crystal; space group; case; functional; remark; result; expt.
rhombohedral W₃Al; R-3m, rhombohedral; -; MS2; doubtful: it includes the strain energy of another functional's geometry; E_form 0.2 eV/atom; -
ordered W₀.₅Mo₀.₅O₂; -; ultrathin sheet; HSE06@PBE; -; theoretical bandgap energy 1.9 eV; -
Cd2ZnTe3; I-4m2; -; DFT (PBEsol); -; "lattice parameter along the a axis 4.481 Å; length of lattice vector c 19.15 Å; density 5.814 g/cm^3; mean distance to the closest neighbouring atom 2.727 Å; shortest center-to-vertex distance in the Cd coordination polyhedron 2.797 Å; longest Cd bond length in the first coordination shell 2.801 Å"; -
hexagonal Ti₄GaC₂Bi; P-6m2, hexagonal; -; PET-OMat-S (machine-learned potential); -; E_form -0.6 eV/atom; -
monoclinic ordered Hf₁.₅Zr₁.₅N₂; Cm, monoclinic; uniaxial strain ∥ [001]: -1%; PET-OMat-S (machine-learned potential); -; V/N 14 A^3/atom; -
trigonal Al₃GaB₂N₆; P3m1, trigonal; -; DFT (PBE); -; "lattice parameter along the a axis 2.984 Å; length of lattice vector c 14.51 Å; density 3.803 g/cm^3; mean distance to the closest neighbouring atom 1.736 Å"; -
VCoSi; F-43m; -; AM05; -; elastic tensor component C44 109.3 GPa; -
monoclinic ordered ZnSe₀.₅Te₀.₅; Cm, monoclinic; -; optB88-vdW; doubtful: it includes the strain energy of another functional's geometry; total-energy difference E − E(ordered P3m1) -5.047 meV per atom; -
AuAg2In3; Amm2; -; DFT-LDA; -; longest Au bond length in the first coordination shell 3.277 Å; -
monoclinic PdP₂; C2/c, monoclinic; +1.5% (001) biaxial strain; DFT (PBEsol); -; V/N 17 A^3/atom; -
trigonal WZrSe₂Te₂; P3m1, trigonal; -; DFT-LDA; doubtful: it includes the strain energy of another functional's geometry; E_form -0.6 eV/atom; -
monoclinic Li₂C₃; C2/m, monoclinic; -; PBE+D3(BJ); -; "density 1.815 g/cm^3; mean distance to the closest neighbouring atom 1.697 Å; lattice parameter along the a axis 5.385 Å; b-axis lattice constant 12.63 Å; length of lattice vector c 3.326 Å; lattice angle β of the conventional cell 126.2 deg"; -
SiGe; P3m1; -; DFT (PBEsol); -; "Hill-averaged shear modulus GH 53.71 GPa; Young's modulus (Voigt–Reuss–Hill average) 132.1 GPa; elastic tensor component C11 161.1 GPa; elastic tensor component C12 51.05 GPa; elastic tensor component C13 29.85 GPa"; -
orthorhombic Pt₂MoSi₃; Pmc2₁, orthorhombic; uniaxial strain ∥ [100]: +2%; LAK; -; density of electronic states g(E) within roughly 0.4 eV on either side of the Fermi level 0.188 states/eV per atom; -
half-Heusler NiScSb; -; -; DFT (PBE); without LO-TO splitting; highest Γ-point phonon frequency 234 cm⁻¹; -
chalcopyrite ZnGeAs₂; I-42d, tetragonal; uniaxial strain ∥ [001]: +1%; DFT (PBE); -; avg. transverse strain εT -0.306 %; -
orthorhombic ordered NiGe₀.₅Si₀.₅; Pmn2₁, orthorhombic; +1% (010) biaxial strain; DFT (PBEsol); -; "lattice parameter along the a axis 3.390 Å; b-axis lattice constant 5.214 Å; length of lattice vector c 5.705 Å; density 7.182 g/cm^3; mean distance to the closest neighbouring atom 2.299 Å; shortest center-to-vertex distance in the Ni coordination polyhedron 2.261 Å"; -
rhombohedral HfMoCN; R3m, rhombohedral; -; SevenNet-l3i5 (machine-learned potential); -; bulk modulus 331 GPa; -
rhombohedral V₄TaHf; R-3m, rhombohedral; -4.5% (11-20) biaxial strain; PET-MAD-S 1.6 (machine-learned potential); -; "total energy per atom referenced to zero strain 43.22 meV per atom; mean in-plane normal stress in the tension-positive convention -10.52 GPa"; -
yavapaiite-type SnBaP₂O₈; -; uniaxial strain ∥ [001]: +1.6%; r2SCAN+D3(BJ)-ATM; doubtful; directional harmonic mean hole mass ⟨1/mh*⟩⁻¹ 2.310 m0; -
tetragonal ZrTaCN; P4/mmm, tetragonal; -; PET-OMat-S (machine-learned potential); -; bulk modulus 272 GPa; -
tetragonal NiTiSi₂; P4/mmm, tetragonal; -3% (001) biaxial strain; DFT (PBEsol); -; "density of electronic states g(E) within roughly 0.2 eV on either side of the Fermi level 0.514 states/eV per atom; total energy per atom referenced to zero strain 23.61 meV per atom; mean in-plane normal stress in the tension-positive convention -10.40 GPa"; -
bcc Fe; Im-3m; -; SevenNet-0 (machine-learned potential); -; V/N 12 A^3/atom; volume 11.64 Å³/atom (10 K, diffraction)
orthorhombic FePI; Pmn2₁, orthorhombic; uniaxial strain ∥ [010]: +1%; MACE-MPA-0 (machine-learned potential); doubtful: it relaxed to a cell whose proportions differ from the given one's by over 8%; V/N 20 A^3/atom; -